Within TM, YZr3Al8 in P3m1 is found to have a near-Fermi-level density of states (DOS, window half-width ≈ 0.4 eV) of 0.417 states/eV per atom. Within HSE06, a neutral Sc vacancy in YScInAl in F-43m (32-atom cell) is found to have a near-Fermi-level density of states (DOS, window half-width ≈ 0.4 eV) of 0.397 states/eV per atom. A neutral scandium monovacancy (site 3 of 5) in ordered Sc₃Ga₀.₂₅Al₀.₇₅ in P4/mmm (32-atom supercell, elemental reference states) was studied in optPBE-vdW (remark: doubtful: it includes the strain energy of another functional's geometry), where its E_form equals 1.47 eV. Within r²SCAN+rVV10, palladium replacing ruthenium in CsCl-type AlRu (1-in-16 replacement) is found to have an energy of substitution of -1.00 eV. ordered SnS₁.₅Te₀.₅ in Pmc2₁ was studied in PBEsol+D3(BJ), where its near-Fermi-level density of states (DOS, window half-width ≈ 0.4 eV) equals 0.151 states/eV per atom. the (101̄0) SnCs₂Cl₆ surface in P3̄m1 (12.5 Å thick) was studied in HISS, where its computed smallest direct gap equals 4.926 eV. When bulk SnCs2Cl6 (Fm-3m) is measured, the optical gap is 4.53 eV (powder, diffuse reflectance). The (100) surface of BaScAu in P4/nmm (14.5 Å film) was studied in HSE12s+SOC (remark: doubtful: it includes the strain energy of another functional's geometry), where its surface energy per unit area equals 0.70 J/m2. Within HSE06, the (0 1 0) ZnZr₂Si surface in Amm2 (5.7 Å thick) is found to have a near-Fermi-level density of states (DOS, window half-width ≈ 0.2 eV) of 0.684 states/eV per atom. Within optB88-vdW, Pt4Pd7Ni in P-3m1 is found to have a near-Fermi-level density of states (DOS, window half-width ≈ 0.4 eV) of 1.684 states/eV per atom, a spin polarization near the Fermi level of -10.69 % and a maximum site-projected spin moment of 0.867 μ_B. Within r²SCAN, the (0 0 1) CaLiAs surface in Pnma (15.7 Å thick) is found to have a computed electronic band gap of 1.09 eV. Within r²SCAN, LiBa2RuO6 in Fm-3m is found to have a near-Fermi-level density of states (DOS, window half-width ≈ 0.2 eV) of 0.441 states/eV per atom, a spin polarization near the Fermi level of 90.37 % and a maximum site-projected spin moment of 0.607 μ_B. Within optB86b-vdW, neutral tantalum on the hafnium site in a sheet of TaHf₂Se₆ (36-atom supercell, elemental reference states) (remark: doubtful: it includes the strain energy of another functional's geometry) is found to have an E_form of 1.69 eV.